DFT results

When Mn3Ge (D0_22, I4/mmm) is measured, the saturation moment per atom is 0.23 μB (298 K, composition Mn3.4Ge).
Q: What does r2SCAN give for D019 Mn3Ge?
A: The net magnetization is 2.6 μ_B/atom.

In the lab, unstrained LaFeO3 (orthorhombic perovskite, Pnma) shows a saturation moment per atom of 0.0088 μB (single crystal, in a saturating field, weak ferromagnetic moment of canted antiferromagnet).
Task: estimate the PBEsol result for rhombohedral lanthanum orthoferrite (-1% strain applied along the [0001] axis).
Answer: net magnetization 0.6 μ_B/atom

Task: estimate the PBEsol+U+SOC result for BiPt4Dy4Sb3 [P-43m, cubic].
Answer: net magnetization 1.6 μ_B/atom

Q: What does rMS-RPBEl give for Ag4Mg2EuSr5 [I4/mmm, tetragonal]?
A: The net magnetization is 0.6 μ_B/atom.

Q: What does r2SCAN give for CaFeO2 [P4/mmm] (on the lattice of CaCuO2)?
A: The net magnetization is 0.9 μ_B/atom.

Q: What does HSE06 give for Al3Co2Mn [Cmmm, orthorhombic] (remark: not the ground state)?
A: The net magnetization is 0.0 μ_B/atom.

Measurements on Co2MnGa (Fm-3m) find a saturation moment per atom of 1.012 μB (L21 full Heusler (Cu2MnAl type), magnetometry).
Q: What does r²SCAN+rVV10 give for Heusler Co2MnGa [Fm-3m]?
A: The net magnetization is 1.1 μ_B/atom.

Task: estimate the HSE06 result for Ni2Si [Fm-3m] (on the lattice of Ir2Si).
Answer: net magnetization 0.1 μ_B/atom

Q: What does r²SCAN+rVV10 give for Cu2PdFe [P4mm, tetragonal]?
A: The net magnetization is 0.8 μ_B/atom.

Q: What does LDA give for MnTeF [P3m1, trigonal] (same cell size and shape as MnSeF)?
A: The net magnetization is 1.4 μ_B/atom.

Q: What does r2SCAN give for Mg4Ca2Eu5Ba [I4/mmm, tetragonal]?
A: The net magnetization is 3.3 μ_B/atom.

Task: estimate the r²SCAN+rVV10 result for Bi2Mn2Ba [I4/mmm, tetragonal].
Answer: net magnetization 0.0 μ_B/atom

Task: estimate the HSE06 result for MoNiF6 [R-3, rhombohedral].
Answer: net magnetization 0.0 μ_B/atom

Task: estimate the optB86b-vdW+SOC result for PtMn2Ge [P4/mmm, tetragonal] (ε = -3.6% along [100], all other strain components zero).
Answer: net magnetization 1.4 μ_B/atom

Q: What does LDA give for La6MnZnN2 [I4/mmm]?
A: The net magnetization is 0.3 μ_B/atom.

Q: What does LDA give for orthorhombic copper germanate [Pmma, orthorhombic] (-1.5% strain applied along the [010] axis) (remark: not the ground state)?
A: The net magnetization is 0.0 μ_B/atom.